Simulation summary

| crystal | symmetry | case | method | remark | result | observed |
|---|---|---|---|---|---|---|
| Er$_2$CrZn$_8$ | #123 | - | DFT-PBE | 4f levels left out | calculated E$_{CBM}$ − E$_{VBM}$ over the mesh k-points only (may exceed the true E$_g$, taken as 0 if below 0.1 eV) 0.00 eV | - |
| MoTaS$_2$Se$_2$ | #187 | - | PBE+D3(BJ) | - | calculated density 7.182 g/cm³; average nearest-neighbour interatomic distance 2.496 angstrom; cell length a 3.289 angstrom; c-axis lattice parameter 12.31 angstrom; avg. NN distance at the Ta site (6 neighbors) 2.464 angstrom | - |
| ordered Ge$_{1.5}$Si$_{1.5}$N$_4$ | #174 | - | DFT-PBEsol | - | electron effective mass 0.37 mₑ | - |
| TlBr (thallium bromide) | - | two-dimensional structure, +1.6% biaxial strain in its plane | HSE06@PBE | - | calculated smallest valence-to-conduction band gap at the same k-point 3.871 eV | - |
| MoSSe | P63mc | +2.25% biaxial strain in the (0001) plane | DFT (LDA) | - | E(ε) − E(0) 14.10 meV/atom; mean biaxial stress (tension positive) 5.536 GPa | - |
| TiNbO4 | Cmmm | - | PW91 | - | calculated bandgap energy 0.00 eV | - |
| CdCl$_2$ (cadmium chloride) | #166 | +2% biaxial strain in the (0001) plane | r2SCAN+D3(BJ)-ATM | without LO-TO splitting | highest phonon wavenumber at q = 0 (without LO–TO splitting) 225 cm⁻¹ | - |
| MnSn$_2$ (manganese distannide) | #140 | - | WC | - | magnetic moment per atom 0.69 μ_B/atom | - |
| wurtzite indium antimonide | - | +1% biaxial strain in the (11-20) plane | DFT-PBE | - | volume per atom 37.0 Å3/atom | unstrained InSb (F-43m): volume 33.85 Å³/atom (diffraction) |
| Mo$_6$PtNi | #123 | - | SevenNet-0 (machine-learned potential) | doubtful: it relaxed to a cell whose proportions differ from the given one's by over 8% | E$_f$ -0.10 eV per atom | - |
| ordered ZnSn$_{0.5}$Ge$_{0.5}$O$_3$ | #146 | -4.5% biaxial strain in the (0001) plane | DFT-PBE | - | volume per atom 10.3 Å3/atom | - |
| ordered PbS$_{0.25}$Se$_{0.5}$Te$_{0.25}$ | #25 | at 4.5 GPa | PET-OMat-S (machine-learned potential) | - | volume per atom 28.2 Å3/atom | - |